Simulation summary

At the DFT-PBEsol level, cubic perovskite SrTiO<sub>3</sub> ((001)-plane biaxial strain: +0.8%) shows a volume of 11.9 Å³ per atom. Experimentally, unstrained SrTiO3 (Pm-3m) has a volume of 11.91 Å³/atom (diffraction).

At the DFT-PBEsol level, Ba<sub>2</sub>Hf<sub>2</sub>P<sub>3</sub>Cl<sub>3</sub> (P-6m2) ((0001)-plane biaxial strain: -4.5%) shows a volume of 22.2 Å³ per atom.

According to DFT-PBEsol, Al<sub>3</sub>P<sub>2</sub>As (P3m1) has a volume of 21.3 Å³ per atom.

According to PET-OMAD-S (machine-learned potential), TaSiC<sub>2</sub> (P3m1) has a volume of 12.2 Å³ per atom.

At the DFT-PBE level, Ti<sub>3</sub>WO<sub>8</sub> (P1) shows a volume of 10.1 Å³ per atom.

At the DFT-PBE level, CrTi<sub>2</sub>TaC<sub>4</sub> (Cmmm) (uniaxially strained by +1% along [001]) shows a volume of 10.1 Å³ per atom.

According to DFT-PBE, ordered AlP<sub>0.75</sub>As<sub>0.25</sub> (Cm) (uniaxially strained by -3.6% along [010]) has a volume of 21.1 Å³ per atom.

According to DFT-PBE, Sr<sub>3</sub>NbTi<sub>2</sub>O<sub>9</sub> (P4/mmm) has a volume of 12.7 Å³ per atom.